Simulation summary

formula  symmetry  system  functional  remark  result  expt.
EuGaAl3  I-4m2  +2% biaxial strain in the (001) plane, other dimensions held  GGA-PBEsol  -  largest spin moment on one atom 6.551 μB; energy relative to the unstrained cell 5.974 meV/atom; mean in-plane stress, positive in tension 2.345 GPa  -
Cu$_{2}$FeSiTe$_{4}$  Fmm2  -1.6% biaxial strain parallel to (001)  GGA-PBEsol  -  largest spin moment on one atom 2.708 μB; energy relative to the unstrained cell 2.964 meV/atom; mean in-plane stress, positive in tension -1.178 GPa  -
MgLa$_{2}$Ni$_{9}$ intermetallic  R3m  -  GGA-PBE  -  largest spin moment on one atom 0.240 μB  -
europium aluminum silicide (EuAl$_{2}$Si$_{2}$)  P-3m1  +1.5% strain along the [0001] axis, no transverse cell relaxation  r²SCAN  -  largest spin moment on one atom 6.472 μB  -
vanadium lead oxide (V$_{7}$PbO$_{12}$)  C2/m  -  PBE+U  -  largest spin moment on one atom 1.920 μB  -
magnesium zinc iron fluoride (MgZnFe$_{2}$F$_{10}$)  C2  -  optB88-vdW  not the ground state  largest spin moment on one atom 4.144 μB  -
CoAl2O4  Fd-3m  -  optB88-vdW  -  largest spin moment on one atom 2.543 μB  ordered moment 1.9 μB (spinel, for Co, collinear, along [001])
VCr2AlO6  R3  +2% biaxial strain in the (0001) plane  PW91  not the ground state  largest spin moment on one atom 2.917 μB  -
manganese phosphorus trisulfide (MnPS$_{3}$)  C2/m  +1% biaxial strain parallel to (001)  rev-vdW-DF2  -  largest spin moment on one atom 4.174 μB; energy relative to the unstrained cell 1.458 meV/atom; mean in-plane stress, positive in tension 1.274 GPa  unstrained MnPS3 (monoclinic layered, antiferromagnetic, C2/m): ordered moment 4.43 μB (for Mn, neutron powder diffraction)
europium cadmium antimonide (EuCd$_{2}$Sb$_{2}$)  P-3m1  at 6 GPa  PBEsol+U  -  largest spin moment on one atom 6.743 μB  -
thortveitite-type manganese pyrovanadate  -  -  vdW-DF  -  largest spin moment on one atom 4.386 μB  Mn2V2O7 (alpha, triclinic, P-1): ordered moment 5.19 μB (single crystal, for Mn, 4 K, single-crystal neutron diffraction refinement)
Gd2PtB10  Pbam  -  PBE+U  -  largest spin moment on one atom 6.880 μB  -